Computed values

PBE+D3 run on zinc-blende InP (F-43m) finished: average volume per atom = 26.4 Å^3/atom; vs experiment: volume 25.27 Å³/atom (diffraction)
PBEsol run on ScGa2YN4 (P-42m, No. 111) finished: average volume per atom = 13.6 Å^3/atom
SevenNet-0 (machine-learned potential) run on hcp silver (P63/mmc, No. 194) finished: average volume per atom = 18.1 Å^3/atom; vs experiment: volume 17.81 Å³/atom (diffraction)
SevenNet-l3i5 (machine-learned potential) run on SrCO3 (strontium carbonate) (Pnma, No. 62) finished: average volume per atom = 14.9 Å^3/atom; vs experiment: volume 12.84 Å³/atom (diffraction)
MACE-MPA-0 (machine-learned potential) run on Zn2LaCAs (P4mm, No. 99) finished: average volume per atom = 19.2 Å^3/atom
PET-MAD-S 1.6 (machine-learned potential) run on MgCd3O4 (Amm2, No. 38) finished: average volume per atom = 15.7 Å^3/atom
MACE-MPA-0 (machine-learned potential) run on Ba2Pb2ZrNb3O12 (I4mm, No. 107) finished: average volume per atom = 14.4 Å^3/atom
PBE run on LiCoF4 (P21/c, No. 14) (remark: not the ground state) finished: average volume per atom = 11.3 Å^3/atom; vs experiment: volume 10.61 Å³/atom (diffraction)
r2SCAN run on Cs3KCl4 (Im-3m, No. 229) finished: average volume per atom = 33.8 Å^3/atom
PBE run on NaLiTaNbO6 (R3, No. 146) finished: average volume per atom = 11.7 Å^3/atom
rev-vdW-DF2 run on H2CdO2 (P-3m1, No. 164) finished: average volume per atom = 10.0 Å^3/atom; vs experiment: H2CdO2 (Cm): volume 9.85 Å³/atom (diffraction)
PET-OMat-S (machine-learned potential) run on Co3Re (Imm2) finished: average volume per atom = 11.7 Å^3/atom
MACE-MPA-0 (machine-learned potential) run on NaSrAs (P-62m, No. 189) finished: average volume per atom = 27.4 Å^3/atom; vs experiment: volume 27.04 Å³/atom (diffraction)
PBE+D3(BJ) run on Li3PS4 (lithium thiophosphate) (I-42m, No. 121) finished: average volume per atom = 18.6 Å^3/atom
PBEsol run on Hg2MgZn2S2Te3 (Pm, No. 6) finished: average volume per atom = 27.8 Å^3/atom
LDA run on LiSe (P63/mmc, No. 194) finished: average volume per atom = 18.0 Å^3/atom
LDA run on SnI2 (tin(II) iodide) (R-3m, No. 166) finished: average volume per atom = 38.6 Å^3/atom
rev-vdW-DF2 run on In2GaSeS3 (P3m1) finished: average volume per atom = 25.2 Å^3/atom
SevenNet-0+D3(BJ) (machine-learned potential) run on K2SnO3 (potassium stannate) (Pnma, No. 62) finished: average volume per atom = 17.7 Å^3/atom; vs experiment: volume 17.66 Å³/atom (diffraction)
PBE run on Ag5W3 (Im-3m, No. 229) finished: average volume per atom = 16.9 Å^3/atom
SevenNet-0 (machine-learned potential) run on W2MoSi6 (Fmmm, No. 69) finished: average volume per atom = 13.7 Å^3/atom
PET-MAD-S 1.6 (machine-learned potential) run on rocksalt scandium phosphide finished: average volume per atom = 18.9 Å^3/atom; vs experiment: volume 18.74 Å³/atom (diffraction)
SevenNet-l3i5+D3(BJ) (machine-learned potential) run on ZnP2O6 (C2/c) finished: average volume per atom = 11.5 Å^3/atom; vs experiment: volume 11.31 Å³/atom (diffraction)
PBEsol run on Al3InAsSb3 (R3m) finished: average volume per atom = 28.7 Å^3/atom
PBEsol run on L11 NiCu (R-3m) finished: average volume per atom = 10.8 Å^3/atom
PET-MAD-S 1.6 (machine-learned potential) run on Li3Ag2F5 (Immm, No. 71) finished: average volume per atom = 10.6 Å^3/atom
MACE-MPA-0+D3(BJ) (machine-learned potential) run on CsNiCl3 (cesium nickel chloride) (P63/mmc, No. 194) finished: average volume per atom = 26.8 Å^3/atom; vs experiment: volume 25.93 Å³/atom (100 K, diffraction)
MACE-MPA-0+D3(BJ) (machine-learned potential) run on ferroelectric LiTaO3 (R3c) finished: average volume per atom = 10.6 Å^3/atom; vs experiment: volume 10.56 Å³/atom (diffraction)
PBEsol run on Na2H6SeSO10 (P1, No. 1) finished: average volume per atom = 11.2 Å^3/atom
LDA run on Co2Pd (P-3m1) finished: average volume per atom = 11.7 Å^3/atom
PET-OMAD-S (machine-learned potential) run on Hf6W6BiSb3 (R3, No. 146) finished: average volume per atom = 18.5 Å^3/atom
PBEsol run on AlInGa4As6 (Cm, No. 8) finished: average volume per atom = 23.5 Å^3/atom